Computed values

LiGdCr2O8 (I-4m2); r²SCAN; volume 13.0 Å³ per atom
Ag<sub>2</sub>HgI<sub>3</sub>Br (Cm); r2SCAN+rVV10; volume 35.1 Å³ per atom
Zr<sub>2</sub>Cu<sub>2</sub>In (P4<sub>2</sub>/mnm); r²SCAN; volume 17.8 Å³ per atom
Zr<sub>3</sub>Co<sub>8</sub>Au (P3m1); r²SCAN; volume 13.7 Å³ per atom
BaNp2S4 (Cmcm); r2SCAN+rVV10; volume 27.1 Å³ per atom
YZr<sub>2</sub>Zn (P4mm); r²SCAN; volume 23.1 Å³ per atom
LaSnB<sub>12</sub> (Fm-3m); r²SCAN; volume 10.4 Å³ per atom
Zr<sub>2</sub>IrCu (Pmc2<sub>1</sub>); r²SCAN; volume 18.1 Å³ per atom
Y<sub>6</sub>GeSb<sub>2</sub>Se<sub>3</sub> (C2/m); r2SCAN+rVV10; volume 26.0 Å³ per atom
MoMn<sub>3</sub>Ga<sub>2</sub>C<sub>2</sub> (P3m1); r²SCAN; volume 11.8 Å³ per atom
C<sub>5</sub>H<sub>8</sub>Cl<sub>3</sub>GaN<sub>2</sub> (C2/c); r2SCAN+rVV10; volume 12.5 Å³ per atom; vs experiment: volume = 12.89 Å³/atom (100 K, diffraction)
SrCa<sub>6</sub>Zn<sub>2</sub> (C2/m); r²SCAN; volume 35.9 Å³ per atom
K<sub>2</sub>LiTlSb<sub>2</sub> (Ibam); r2SCAN+rVV10; volume 32.0 Å³ per atom
Sr2InTeO6 (P21/c); r²SCAN; volume 13.9 Å³ per atom
MgNiGe<sub>2</sub> (P4/nmm); r²SCAN; volume 15.8 Å³ per atom
La<sub>8</sub>SnSb<sub>5</sub> (I-4); r2SCAN+rVV10; volume 32.5 Å³ per atom